First-principles data

K₅CoSeO₂ [No. 123], neutral V_Co, supercell of 36 atoms
functional: DFT (PBEsol)
computed widest gap in the density of states around EF: 1.055 eV
computed E_LUMO − E_HOMO: 0.000 eV

ilmenite-type zinc metasilicate, Sn_Si, 12.5% Sn-doped
functional: rev-vdW-DF2
computed widest gap in the density of states around EF: 3.431 eV
computed E_LUMO − E_HOMO: 3.431 eV

Sr₄RuGaO₈ [No. 65], neutral V_O (next to 1 Ru), supercell of 28 atoms
functional: DFT (PBEsol)
remark: not the ground state
computed widest gap in the density of states around EF: 0.843 eV
computed E_LUMO − E_HOMO: 0.000 eV

BaCu₂O₂ [No. 141], Hg_Cu, substitution level 1/12
functional: hybrid DFT (HSE06)
computed widest gap in the density of states around EF: 1.011 eV
computed E_LUMO − E_HOMO: 1.011 eV
total spin moment ms of the cell: 1 Bohr magnetons
largest local magnetic moment (spin contribution): 0.197 Bohr magnetons

cubic potassium hexafluoromanganate(IV), Cs_K, substitution level 1/8
functional: SOGGA11
computed widest gap in the density of states around EF: 2.254 eV
computed E_LUMO − E_HOMO: 2.254 eV

6H-Ba₃SrTa₂O₉, Cl_O (5-fold site), substitution level 1/18
functional: BLYP
computed widest gap in the density of states around EF: 3.529 eV
computed E_LUMO − E_HOMO: 0.000 eV

hexagonal germania
functional: HLE17
computed widest gap in the density of states around EF: 4.240 eV
computed E_LUMO − E_HOMO: 4.240 eV
experimental value: band gap 6.6 eV (hexagonal, quartz type)

CaCu₂O₄ [No. 88], Au_Cu, substitution level 1/8
functional: TASK
computed widest gap in the density of states around EF: 0.924 eV
computed E_LUMO − E_HOMO: 0.924 eV

MgCu2SiS4 [Pmn21], Re substituting for Si, 1 in 4
functional: DFT (r2SCAN)
remark: doubtful
computed widest gap in the density of states around EF: 0.382 eV
experimental value: undoped MgCu2SiS4 (orthorhombic, Pmn21): band gap 3.2 eV

In3GaAl3N7 [Cm]
functional: DFT-LDA
computed widest gap in the density of states around EF: 1.007 eV
computed E_LUMO − E_HOMO: 1.007 eV

Fe2ZrO5 [Cmcm], neutral O vacancy (next to 2 Fe and 2 Zr), 48-atom cell
functional: hybrid DFT (HSE06)
remark: doubtful: the result may owe much to the strain of another method's geometry
computed widest gap in the density of states around EF: 1.688 eV
computed E_LUMO − E_HOMO: 0.725 eV

Rb2CaZn2S4 [C2/m], Al substituting for Zn, 1 in 8
functional: hybrid DFT (HSE06)
computed widest gap in the density of states around EF: 3.373 eV
computed E_LUMO − E_HOMO: 0.000 eV

B₄PAsSb₂ [No. 121]
functional: DD-PBE0
computed widest gap in the density of states around EF: 1.155 eV
computed E_LUMO − E_HOMO: 1.155 eV

Cu₂SnCl₆, neutral V_Cu in a sheet, supercell of 36 atoms
functional: hybrid DFT (HSE06)
computed widest gap in the density of states around EF: 1.658 eV
computed E_LUMO − E_HOMO: 0.071 eV
total spin moment ms of the cell: 1 Bohr magnetons
largest local magnetic moment (spin contribution): 0.318 Bohr magnetons

Sn2Ge5Si [Pmm2]
functional: hybrid DFT (HSE06)
computed widest gap in the density of states around EF: 0.242 eV
computed E_LUMO − E_HOMO: 0.242 eV

InAlSe₃, As_Se (next to 3 Al) in a sheet, 8.33% As-doped
functional: SCAN
remark: doubtful: the moment doesn't fit the electron count, so bands are partly filled on this k-mesh
computed widest gap in the density of states around EF: 1.859 eV
computed E_LUMO − E_HOMO: 0.000 eV

CoAlCl6, neutral Al vacancy in a sheet, 32-atom cell
functional: HISS
remark: doubtful: the cells may be in different spin or electronic states, so their differences needn't come from the stated change
computed widest gap in the density of states around EF: 1.221 eV
total spin moment ms of the cell: 7 Bohr magnetons
largest local magnetic moment (spin contribution): 3.111 Bohr magnetons

cadmium sulphide [No. 8], Hg_Cd (site 6 of 6), substitution level 1/18
functional: hybrid DFT (HSE06)
computed widest gap in the density of states around EF: 2.001 eV
computed E_LUMO − E_HOMO: 2.001 eV
experimental value: undoped CdS (hexagonal, P63mc): band gap 2.42 eV

Cd₁₂Hg₄PS₁₅ [No. 44]
functional: LC-ωPBE
computed widest gap in the density of states around EF: 2.267 eV
computed E_LUMO − E_HOMO: 0.000 eV

Sr₃NBi [No. 194], O_N, substitution level 1/6
functional: hybrid DFT (HSE06)
computed widest gap in the density of states around EF: 0.882 eV
computed E_LUMO − E_HOMO: 0.000 eV
experimental value: Sr3NBi (Pm-3m): optical gap 0.89 eV (at an unstated temperature, by diffuse reflectance, on a powder)

Ga₇PAs₆ [No. 8]
functional: DFT (PBEsol)
remark: doubtful: it relaxed to a cell whose proportions differ from the given one's by over 8%
computed widest gap in the density of states around EF: 0.592 eV
computed E_LUMO − E_HOMO: 0.592 eV

Ba₂CaMoO₆ [No. 12]
functional: DFT (r2SCAN)
computed widest gap in the density of states around EF: 2.576 eV
computed E_LUMO − E_HOMO: 2.576 eV

Li₅AuO₄ [No. 12], S_O, substitution level 1/16
functional: hybrid DFT (HSE06)
computed widest gap in the density of states around EF: 3.500 eV
computed E_LUMO − E_HOMO: 3.500 eV

Ag₃TeSe₃Br [No. 160], Bi_Se, substitution level 1/12
functional: DFT (PBEsol)
computed widest gap in the density of states around EF: 0.202 eV
computed E_LUMO − E_HOMO: 0.202 eV